Calculated properties

r2SCAN+rVV10 predicts that Ta3WMn2 [P4/mmm] has a volume of 15 Å³/atom.

Stillinger-Weber (force field) predicts that Zn5S3Se2 [Imm2] has a volume of 21 Å³/atom.

SevenNet-l3i5 (machine-learned potential) gives V2Al3 [P4/m] a volume of 14 Å³/atom.

PET-OMAD-S (machine-learned potential) predicts that Ti3GaN [P4/mbm] has a volume of 13 Å³/atom.

MACE-MPA-0 (machine-learned potential) gives actinium oxychloride [P4/nmm] a volume of 22 Å³/atom. In the lab, AcOCl (P4/nmm) shows a volume of 21.31 Å³/atom (diffraction).

DFT (PBEsol) predicts that Ba4In2Te5Se3 [P1] has a volume of 34 Å³/atom.

DFT (PBEsol) gives NaZr2AsTe2 [R-3m] a volume of 24 Å³/atom.

MACE-MPA-0 (machine-learned potential) predicts that PbFCl-type terbium oxychloride has a volume of 17 Å³/atom.

DFT (PBEsol) gives UAsS [I4/mmm] a volume of 19 Å³/atom. Measurements on UAsS (P4/nmm) find a volume of 20.41 Å³/atom (diffraction).

r2SCAN meta-GGA gives TlHfS2F [P21/m] a volume of 24 Å³/atom.

r2SCAN meta-GGA predicts that Zr2CrN3 [Immm] has a volume of 11 Å³/atom.

DFT (PBEsol) gives Zr4RhGa [I422] a volume of 19 Å³/atom.

MACE-MPA-0 (machine-learned potential) predicts that Lu4NO3 [Pm-3m] has a volume of 13 Å³/atom.

HSE06 hybrid DFT predicts that Be2SbN3 [Cmc21] has a volume of 10 Å³/atom.

EAM (force field) gives CoAl5 [P-3m1] a volume of 15 Å³/atom.

r2SCAN+rVV10 predicts that NbRu3Ni2Al4 [Amm2] has a volume of 13 Å³/atom.

DFT (PBEsol) gives AgCu2Al3In [Amm2] a volume of 16 Å³/atom.

DFT (PBEsol) gives CuAg3P4Se4 [Pm] a volume of 21 Å³/atom.

DFT (PBEsol) gives V2Ir3Zn [P4/mmm] a volume of 13 Å³/atom.

r2SCAN meta-GGA predicts that KRuPb2O6 [P21/c] (remark: doubtful) has a volume of 15 Å³/atom.

PET-OMat-S (machine-learned potential) predicts that Y3RhPd2In2Sn [Amm2] has a volume of 22 Å³/atom.

HSE06 hybrid DFT predicts that Ca2PbSnO6 [P21/c] has a volume of 13 Å³/atom.

r2SCAN meta-GGA predicts that CaTl2Br4 [C2/m] has a volume of 35 Å³/atom.

SevenNet-0 (machine-learned potential) gives NiTa2O6 [P42/mnm] a volume of 12 Å³/atom. Measurements on it find a volume of 11.33 Å³/atom (diffraction).

r2SCAN meta-GGA gives Sc3Hf2ZrN6 [C2/m] a volume of 12 Å³/atom.

rVV10 gives rock-salt tin telluride a volume of 34 Å³/atom. In the lab, it shows a volume of 31.55 Å³/atom (diffraction).

DFT (PBEsol) gives RuPtAl2 [P4/mmm] a volume of 14 Å³/atom.

DFT (PBEsol) predicts that SnGe4Si7 [Cm] has a volume of 22 Å³/atom.

DFT (PBEsol) predicts that TiTaNiAu [P4mm] has a volume of 15 Å³/atom.

vdW-DF-cx gives TiRhSi [Pnma] a volume of 14 Å³/atom.

optPBE-vdW predicts that Hf3TiCr2Ir2 [I4mm] has a volume of 16 Å³/atom.

r2SCAN+rVV10 gives HfTi4MoN6 [C2/m] a volume of 10 Å³/atom.